Simulation summary

- lead selenide (PbSe), two-dimensional crystal, biaxially strained in plane by +1%: PBEsol CBM depth below vacuum 3.35 eV
- HfGe (space group F-43m, cubic): WC computed bandgap 0.15 eV; vs experiment: HfGe (Pnma): band gap 0 eV (metallic, no gap)